DFT (r2SCAN) predicts that TaO3 in Pm-3m has a formation energy of -2.40 eV per atom.
r²SCAN+rVV10 predicts that TiLi2F6 in I4/mmm has a formation energy of -3.32 eV per atom.
DFT (r2SCAN) predicts that Ni3Mg3Tb2 in Cm has a formation energy of -0.22 eV per atom.
r²SCAN+rVV10 predicts that Cu3AgCl4 in P-43m has a formation energy of -0.57 eV per atom.
r²SCAN+rVV10 gives HgTlAsS3 in Cmce a formation energy of -0.30 eV per atom.
DFT (r2SCAN) gives Pd4PtSnP in P4/nmm a formation energy of -0.47 eV per atom.
DFT (r2SCAN) predicts that Mg3H in P63/m has a formation energy of 0.11 eV per atom.
r²SCAN+rVV10 gives LuLiTe2 in I41/amd a formation energy of -1.43 eV per atom.
DFT (r2SCAN) predicts that SrRh2B2 in Fddd has a formation energy of -0.65 eV per atom.
DFT (r2SCAN) gives Cu8Ir in I4/mmm a formation energy of 0.04 eV per atom.
DFT-PBE gives BaNaBN2 in Cmcm a formation energy of -0.78 eV per atom.
DFT (r2SCAN) gives PoO2 in Fm-3m a formation energy of -1.01 eV per atom. Measurements on it find a formation enthalpy of -252 kJ/mol (cubic, 298.15 K).
DFT (r2SCAN) predicts that ZrNF in P21/c has a formation energy of -2.84 eV per atom.
DFT (r2SCAN) gives Li3OI in Pm-3m a formation energy of -1.62 eV per atom.
DFT (r2SCAN) gives ZnNi2La2 in C2/c a formation energy of -0.32 eV per atom.
DFT (r2SCAN) predicts that Al2MgLa2S7 in P21 has a formation energy of -1.84 eV per atom.
DFT (r2SCAN) gives Ca3B2O6 in R-3c a formation energy of -3.15 eV per atom. Experimentally, it has a formation enthalpy of -3429.1 kJ/mol (298 K).
DFT (r2SCAN) gives Rh3MgTe6 in P-31c a formation energy of -0.54 eV per atom.
DFT (r2SCAN) gives Be4Sr3N4Te in P4/nbm a formation energy of -1.32 eV per atom.
HSE06+D3 predicts that PbTlOBr in P4/nmm has a formation energy of -0.91 eV per atom.
r²SCAN+rVV10 predicts that YNa3Cl6 in R3 has a formation energy of -2.37 eV per atom.
DFT (r2SCAN) predicts that Pt3Y in R-3m has a formation energy of -1.04 eV per atom. As measured, Pt3Y (Pm-3m) has a formation enthalpy of -347.6 kJ/mol (direct synthesis calorimetry).
r²SCAN+rVV10 gives TiCrO5 in C2/c a formation energy of -2.38 eV per atom.
DFT (r2SCAN) predicts that ZrLa2Se5 in Pnma has a formation energy of -2.08 eV per atom.
DFT (r2SCAN) predicts that Ga2CoGd in Cmmm has a formation energy of -0.51 eV per atom.
DFT (r2SCAN) gives CaSc2Se4 in Fd-3m a formation energy of -1.98 eV per atom.
DFT (r2SCAN) gives AuCaCl in R-3m a formation energy of -1.62 eV per atom.
r²SCAN+rVV10 predicts that B2 RhY in Pm-3m has a formation energy of -0.86 eV per atom. In experiments on it, the formation enthalpy is -0.789 eV/atom (298 K, high temperature calorimetry).
DFT (r2SCAN) gives Cu5Sr in Cmcm a formation energy of -0.01 eV per atom.
DFT (r2SCAN) predicts that ErNa2I4F in Immm has a formation energy of -1.96 eV per atom.
HSE06+D3 gives I-WCu2S4 a formation energy of -0.40 eV per atom.
r²SCAN+rVV10 gives Pt2La2H in Amm2 a formation energy of -1.02 eV per atom.